We ran DFT (LDA) on ordered Ga0.5Al0.5N (space group P3m1) (-2.25% uniaxial strain parallel to [11-20]) and found that its frequency of the lowest Γ-point optical mode (negative values denote imaginary frequencies) is 179.3 cm⁻¹, its average high-frequency dielectric constant is 4.985 and its polarization-averaged long-wavelength refractive index is 2.233. When Ga0.5Al0.5N (alloy, P63mc) is measured, the electronic permittivity is 4.4 (film, in the basal plane, infrared ellipsometry).
When intermetallic LaMnZn2 (space group P4/mmm) is calculated with RPBE, the density of states N(E) averaged over approximately EF ± 0.2 eV is 0.760 states/eV per atom, the mean magnitude of the group velocity on the Fermi surface is 3.809 10⁵ m/s, the spin polarization near the Fermi level is -12.94 % and the largest atomic spin magnetic moment is 3.397 Bohr magnetons.
When tungsten titanium vanadium oxide (WTiV2O8) (space group P2/m) is calculated with MACE-MPA-0 (machine-learned potential) (remark: without LO-TO splitting), the highest-frequency Γ mode without LO–TO splitting is 677 cm⁻¹.
When ScTaS2 (space group P-3m1) (+4.5% biaxial strain in the (11-20) plane) is calculated with DFT-PBE, the volume per atom is 17 Å3/atom.